Formula & Space group & Case & Method & Remark & Volume per atom [Å³ per atom] & measured \\
\hline
SnGe2Te3 & P4/mmm & at 8 GPa & DFT (PBE) & - & 25.8 & - \\
rhombohedral InGaPAs & R3m & -1.5% uniaxial strain along [11-20] & MACE-MPA-0 (machine-learned potential) & - & 25.1 & - \\
orthorhombic TiPtSi2 & Pmmm & - & DFT (PBEsol) & - & 14.0 & - \\
Cd8SSeTe6 & Pmm2 & - & PET-OMAD-S (machine-learned potential) & - & 32.1 & - \\
tetragonal Sr2SnZrO6 & P4/mmm & at 3 GPa & rigid-ion Morse (force field) & - & 13.7 & - \\
rhombohedral tungsten(IV) sulfide & - & at 1.5 GPa & PBE+D3(BJ) & - & 16.9 & WS2 (R3m) at ambient pressure: volume = 17.74 Å³/atom (diffraction) \\
tetragonal KLaAu4O8 & I-4 & - & DFT (PBEsol) & - & 14.0 & - \\
Na2ZnSiO4 & C2221 & - & DFT (r2SCAN) & - & 12.6 & Na2ZnSiO4 (Pc): volume = 12.51 Å³/atom (diffraction) \\
Sr2MnCoO6 & P4/mmm & - & PET-OMat-S (machine-learned potential) & - & 11.6 & - \\
titanium(IV) oxide(B) & - & +0.75% uniaxial strain along [010] & PET-MAD-S 1.6 (machine-learned potential) & - & 11.9 & unstrained TiO2 (P42/mnm): volume = 10.41 Å³/atom (diffraction) \\
tetragonal ordered Sc0.5In0.5N & I41/amd & - & DFT (PBEsol) & - & 11.9 & - \\
BaFCl & P4/nmm & -1% biaxial strain in the (100) plane & DFT (PBEsol) & - & 22.2 & unstrained BaFCl (P4/nmm): volume = 23.25 Å³/atom (diffraction) \\
YPb3 & Pm-3m & - & DFT (r2SCAN) & - & 28.7 & volume = 27.89 Å³/atom (diffraction) \\
rhombohedral InAlO3 & R3c & - & DFT (PBE) & - & 10.5 & - \\
monoclinic HfPtSe2Te2 & Pm & - & PBE+D3(BJ) & - & 24.4 & - \\
orthorhombic MgZnSnO4 & Imma & - & rigid-ion Morse (force field) & - & 11.5 & - \\
tetragonal niobium monoarsenide & I41md & - & DFT (PBE) & - & 17.9 & volume = 17.39 Å³/atom (diffraction) \\
cubic RbKZn2F6 & Fm-3m & - & DFT (PBE) & - & 14.3 & - \\
rhombohedral HgCdSeTe & R3m & - & DFT (PBE) & - & 26.6 & - \\
hexagonal Mn2PI & P-6m2 & - & PET-OMat-S (machine-learned potential) & not the ground state & 19.3 & - \\
Co2Pd3Si10 & I4/mmm & -0.8% biaxial strain in the (001) plane & DFT (r2SCAN) & - & 14.3 & - \\
monoclinic ordered In0.8Al0.2As & Cm & - & PET-OMAD-S (machine-learned potential) & - & 27.1 & - \\
MgHfTa2O8 & C2 & +0.5% uniaxial strain along [001] & SevenNet-l3i5 (machine-learned potential) & - & 11.3 & - \\
PbSi2N4 & Cc & - & MACE-MPA-0 (machine-learned potential) & - & 12.1 & - \\